{"formula": "Sc2GaAl3N6", "sg": "Cm", "case": "+2% uniaxial strain along [001], other dimensions held", "xc": "DFT (PBEsol)", "average nearest-neighbor distance [Å]": 1.936, "minimum first-shell coordination distance d_min of Al [Å]": 1.866, "maximum distance from Al to its first-shell neighbors [Å]": 1.998}
{"formula": "LaIn3", "sg": "Pm-3m", "xc": "DFT (PBEsol)", "volume [A^3/atom]": 26.0}
{"formula": "D022 NbAl3", "sg": "I4/mmm", "xc": "SevenNet-0 (machine-learned potential)", "remark": "without LO-TO splitting", "ω_max(Γ) [1/cm]": 312}
{"formula": "GaTe", "case": "sheet, +4% uniaxial strain in its plane, at right angles to a shortest lattice vector", "xc": "PBEsol+D3", "electron band mass [m₀]": 0.21}
{"formula": "ScAlO3", "sg": "#155", "case": "biaxially strained by +1.5% in the (10-10) plane", "xc": "LAK", "computed band gap [eV]": 5.09}
{"formula": "TaVO5", "sg": "#107", "xc": "DFT (PBE)", "formation energy [eV per atom]": -2.44}
{"formula": "hcp Au", "case": "biaxially strained by +1% in the (11-20) plane", "xc": "EAM (force field)", "volume [A^3/atom]": 16.9, "expt.": "unstrained Au (P63/mmc): volume 17.77 Å³/atom (diffraction)"}
{"formula": "211 MAX phase Zr2AlC", "case": "biaxially strained by -3% in the (0001) plane", "xc": "r²SCAN+rVV10", "density of states N(E) averaged over approximately EF ± 0.2 eV [states/eV per atom]": 0.351}
{"formula": "ordered Si2.5Ge0.5C2", "sg": "#44", "xc": "PET-OMat-S (machine-learned potential)", "volume [A^3/atom]": 12.1}
{"formula": "Co3InPbS2", "sg": "R-3m", "xc": "DFT (PBE)", "remark": "doubtful: it includes the strain energy of another functional's geometry", "formation energy [eV per atom]": -0.24}
{"formula": "SrCuZnGe2", "sg": "#119", "case": "biaxially strained by -0.75% in the (001) plane", "xc": "r²SCAN+rVV10", "density of states N(E) averaged over approximately EF ± 0.2 eV [states/eV per atom]": 0.203}
{"formula": "Al4P2BiSb", "sg": "#25", "xc": "DFT (PBEsol)", "remark": "without LO-TO splitting", "ω_max(Γ) [1/cm]": 377}
{"formula": "Zn2SeS", "sg": "P3m1", "case": "P3m1 order with 38% unlike pairs", "xc": "MACE-MPA-0 (machine-learned potential)", "configurational energy relative to the ordered P3m1 structure containing 25% unlike pairs [meV per atom]": 0.310}
{"formula": "Pb2GeSe3", "sg": "#164", "case": "ordered, space group P-3m1, 33% unlike pairs", "xc": "DFT (PBEsol)", "unit cell dimension a [Å]": 4.172, "c [Å]": 10.34, "mass density [g cm⁻³]": 7.711, "average nearest-neighbor distance [Å]": 2.929}
{"formula": "V3Nb3Si2", "sg": "R32", "case": "on the lattice of Ta3Nb3Si2", "xc": "DFT (PBEsol)", "density of states N(E) averaged over approximately EF ± 0.2 eV [states/eV per atom]": 1.520}
{"formula": "Pb3Sn2S4Se", "sg": "#8", "xc": "PW91", "remark": "doubtful: it includes the strain energy of another functional's geometry", "formation energy [eV per atom]": -0.51}
{"formula": "Bi3Pb", "sg": "#8", "xc": "PET-OMat-S (machine-learned potential)", "remark": "without LO-TO splitting", "ω_max(Γ) [1/cm]": 105}
{"formula": "ordered Mo0.5W0.5S2", "case": "atomically thin sheet", "xc": "HSE06 hybrid DFT", "computed band gap [eV]": 2.37}
{"formula": "Ba2HfZrO6", "sg": "P4/mmm", "case": "+1.5% uniaxial strain along [001]", "xc": "DFT (PBEsol)", "remark": "without LO-TO splitting", "ω_max(Γ) [1/cm]": 677}
{"formula": "Ba2HfPbO6", "sg": "#123", "case": "biaxially strained by +3% in the (001) plane", "xc": "PET-MAD-S 1.6+D3(BJ) (machine-learned potential)", "elastic strain energy [meV per atom]": 24.79, "average of the two in-plane principal stresses (tension taken as positive) [GPa]": 8.201}
{"formula": "Mn2SnS4", "sg": "#65", "case": "biaxially strained by +1.2% in the (001) plane", "xc": "DFT (PBEsol)", "remark": "doubtful", "density of states N(E) averaged over approximately EF ± 0.2 eV [states/eV per atom]": 0.087}
{"formula": "KNaH2S2", "sg": "#6", "case": "biaxially strained by -1.5% in the (001) plane", "xc": "DFT (PBE)", "elastic strain energy [meV per atom]": 0.522, "average of the two in-plane principal stresses (tension taken as positive) [GPa]": -0.269}
{"formula": "ordered Si0.5Ge0.5", "sg": "#160", "xc": "HSE06 hybrid DFT", "computed band gap [eV]": 1.03, "expt.": "Si0.5Ge0.5 (alloy, amorphous): optical gap 1.43 eV (film, hydrogenated a-Si,Ge:H, about 50 at.% Ge, magnetron sputtered, Tauc plot)"}
{"formula": "EuGe2-type CaSi2", "case": "biaxially strained by -1.5% in the (11-20) plane", "xc": "DFT-LDA", "lowest zone-center optical phonon frequency (negative if imaginary) [1/cm]": 195.2}